First-principles data

At the r2SCAN+rVV10 level, AlKP<sub>2</sub>S<sub>6</sub> (Fdd2) shows a magnitude of C<sub>Q</sub>(Al) of 3.51 MHz, a highest nuclear quadrupole resonance frequency of aluminum of 1.02 MHz, a V<sub>zz</sub>(P) of -0.36 ×10²¹ V/m² and a phosphorus electric field gradient (EFG) asymmetry parameter of 0.52.

At the r²SCAN level, AlHfPdRh (F-43m) shows a CIELAB lightness of 66, a CIE 1976 a* coordinate of 4, a CIELAB b* of -1 and a C* (CIELAB color) of 4.

According to r²SCAN, Ce<sub>2</sub>HfN<sub>5</sub>Ti (Cmc2<sub>1</sub>) has a magnetic moment per atom of 0.00 Bohr magnetons per atom.

According to HSE, GaBi (gallium bismuthide) (P-1) has a bandgap calculated with spin–orbit coupling (SOC) of 0.00 eV.

According to r2SCAN+rVV10, CaNiBi2 (P4/nmm) has a D<sub>calc</sub> of 8.68 g cm⁻³.

At the r²SCAN level, Fe<sub>6</sub>GeIr (P4/mmm) shows an elastic constant C<sub>11</sub> of 285 GPa, an elastic constant C<sub>12</sub> of 55.4 GPa, an elastic constant C<sub>13</sub> of 149 GPa, an elastic constant C<sub>33</sub> of 210 GPa, an elastic constant C<sub>44</sub> of 106 GPa and an elastic constant C<sub>66</sub> of 30.7 GPa.

According to r²SCAN, MgAg3Ga2 (Cmmm) has an Ag 4d PDOS at E<sub>F</sub> (states/eV/Ag atom) of 0.057, a Ga 4s PDOS at E<sub>F</sub> (states/eV/Ga atom) of 0.12 and a Ga 4p PDOS at E<sub>F</sub> (states/eV/Ga atom) of 0.46.

At the r2SCAN+rVV10 level, CeLi<sub>3</sub>Te<sub>6</sub>Y<sub>2</sub> (C2/m) shows a calculated E<sub>g</sub>^dir of 0.74 eV and a bandgap calculated with spin–orbit coupling (SOC) of 0.68 eV.

According to r²SCAN, Ba<sub>5</sub>Er<sub>8</sub>O<sub>21</sub>Zn<sub>4</sub> (I4/m) has a cell volume per atom of 13.9 Å³ per atom. As measured, Ba5Er8O21Zn4 (I4/m) has a volume of 14.09 Å³/atom (diffraction).

According to r²SCAN, AtCsO<sub>6</sub>Pt (P312) has an electron effective mass of 4.80 m_e.

According to r2SCAN+U+rVV10, K<sub>3</sub>MoCl<sub>6</sub> (potassium hexachloromolybdate(III)) (P2<sub>1</sub>/c) has an E<sub>hull</sub> of 0.0 meV per atom and a D<sub>calc</sub> of 2.62 g cm⁻³.

At the r²SCAN level, TiNi4P2 (P42/mnm) shows a bare Drude plasma energy of 3.08 eV, a minimum unscreened plasma energy over polarizations of 2.87 eV, a position of the lowest plasmon resonance of 20.06 eV, a −ε<sub>1</sub>/ε<sub>2</sub> at 633 nm of 0.01, a solar absorptivity of the opaque material of 43 % and a T<sub>vis</sub> of a 10 nm film of 28 %.

At the r²SCAN level, Ba<sub>3</sub>(BO<sub>3</sub>)<sub>2</sub> (barium orthoborate) (Pnnm) shows a cell volume per atom of 17.1 Å³ per atom.

At the r2SCAN+rVV10 level, I<sub>6</sub>PuSn<sub>2</sub> (C2/m) shows a V<sub>zz</sub>(Sn) of -1.53 ×10²¹ V/m² and a tin electric field gradient (EFG) asymmetry parameter of 0.55.

At the r2SCAN+U level, cubic perovskite CoF<sub>3</sub>Tl shows a maximum spin moment within an atomic sphere of 2.65 μ_B.

At the r2SCAN+rVV10 level, C2H6N4O4PRb (Fdd2) shows an O 2p PDOS per atom integrated over occupied states of 4.9, a centroid of the occupied O 2p PDOS (E<sub>VBM</sub> = 0) of -2.32 eV, a N 2p PDOS per atom integrated over occupied states of 4.2, a centroid of the occupied N 2p PDOS (E<sub>VBM</sub> = 0) of -4.72 eV, a H 1s PDOS per atom integrated over occupied states of 0.5 and a centroid of the occupied H 1s PDOS (E<sub>VBM</sub> = 0) of -7.20 eV.

At the r2SCAN shifted to the HSE06 gap level, Cs₂U₃RuO₁₂ (R3̄m, No. 166) shows a calculated onset–gap separation (E<sub>onset</sub> − E<sub>gap</sub>) of 0.19 eV, an E<sub>onset</sub> (direct absorption, α = 10/μm) of 3.00 eV, an α<sub>dir</sub>(589 nm) of 1.0 per μm and a η<sub>max</sub> of an ideal 0.5 μm thick solar cell (direct transitions only) of 16.6 %.

At the r2SCAN+rVV10 level, Br<sub>2</sub>F<sub>10</sub>Ge (P2<sub>1</sub>/c) shows an elastic constant C<sub>46</sub> of 0.4 GPa.

At the r²SCAN level, As<sub>3</sub>CaPd<sub>4</sub> (P4/mmm) shows a bare Drude plasma energy of 4.83 eV, a minimum unscreened plasma energy over polarizations of 4.58 eV, a position of the lowest plasmon resonance of 14.45 eV, a solar absorptivity of the opaque material of 45 %, a T<sub>vis</sub> of a 10 nm film of 36 % and a hyperbolic bandwidth of 0.00 eV.

According to r²SCAN, O<sub>4</sub>Pd<sub>2</sub>Sr (I4<sub>1</sub>/a) has a formation energy from the elements of -1.31 eV per atom.

According to HSE, H<sub>6</sub>IrLiPb (F-43m) has a calculated band gap of 2.80 eV.

At the HSE level, C<sub>13</sub>H<sub>19</sub>ClO<sub>3</sub> (P2<sub>1</sub>) shows a calculated E<sub>g</sub>^dir of 4.94 eV and a bandgap calculated with spin–orbit coupling (SOC) of 4.89 eV.

According to r2SCAN+U+rVV10, Mg5MnCl12 (C2/m) has a mean Bader basin volume V<sub>Bader</sub> of Mg of 5.4 Å^3, a mean Bader basin volume V<sub>Bader</sub> of Mn of 11.1 Å^3 and a mean Bader basin volume V<sub>Bader</sub> of Cl of 30.1 Å^3.

At the HSE level, Cd<sub>2</sub>NpO<sub>6</sub>Tl (R3) shows a calculated band gap of 1.96 eV.

At the r²SCAN level, Ga<sub>3</sub>SnZn<sub>2</sub> (Cmcm) shows an optical dielectric constant (real part, 633 nm) of -48 and an optical dielectric constant (imaginary part, 633 nm) of 24.

According to r2SCAN+rVV10, Al2SnSe4 (I4/m) has an Al 3p PDOS per atom integrated over occupied states of 1.7, a Sn 5s PDOS per atom integrated over occupied states of 2.0, a centroid of the occupied Sn 5s PDOS (E<sub>VBM</sub> = 0) of -5.76 eV, a Sn 5p PDOS per atom integrated over occupied states of 1.4, a Se 4p PDOS per atom integrated over occupied states of 4.6 and a centroid of the occupied Se 4p PDOS (E<sub>VBM</sub> = 0) of -2.32 eV.

According to r²SCAN, Sc3HfCo8 (R3m) (remark: metallic, and in good metals electrons carry most of the heat) has a Pugh's ductility index (B/G) of 4.52, a compressional wave velocity of 4.82 km s⁻¹, a shear-wave speed c<sub>s</sub> of 1.99 km s⁻¹, a Debye-averaged speed of sound of 2.25 km s⁻¹, a characteristic Debye temperature Θ of 281 K and a minimum phonon thermal conductivity of 0.86 W m⁻¹ K⁻¹.

At the r²SCAN level, GdGaGe2O7 (P21/c) shows an electron DOS effective mass of 0.25 m_e, a conduction-band effective DOS at 300 K of 3.1e+18 per cm³, a splitting between the lowest CB and the next like-spin CB of 0.99 eV, an absolute energy difference between the majority- and minority-spin conduction band edges of 0.06 eV, a m<sub>h</sub>* of 5.2 m_e and a DOS effective mass m*<sub>DOS</sub> (holes) of 6.5 m_e.

At the r²SCAN level, AuNi<sub>5</sub>Se<sub>8</sub> (F-43m) shows an elastic constant C<sub>11</sub> of 112 GPa, an elastic constant C<sub>12</sub> of 71.5 GPa and an elastic constant C<sub>44</sub> of 29.6 GPa.

At the r²SCAN level, ordered YNi<sub>2</sub>Sn<sub>0.5</sub>Ge<sub>1.5</sub> (P-4m2) shows an elastic shear modulus of 48.8 GPa, a Young's modulus of 130 GPa, a Poisson's ratio σ of 0.33, a D<sub>calc</sub> of 7.52 g cm⁻³, a bulk modulus under hydrostatic loading of 127 GPa and an elastic anisotropy (universal index) of 0.36.

According to r²SCAN, CoHf<sub>3</sub>Te<sub>2</sub>Ti<sub>3</sub> (P-62m) has a V<sub>zz</sub>(Te) of -9.42 ×10²¹ V/m² and a tellurium electric field gradient (EFG) asymmetry parameter of 0.00.

At the r2SCAN+rVV10 level, La2GeTe (R3m) shows a m<sub>e</sub>* in the ab plane of 0.17 m_e and an electron effective mass along the c axis of 0.41 m_e.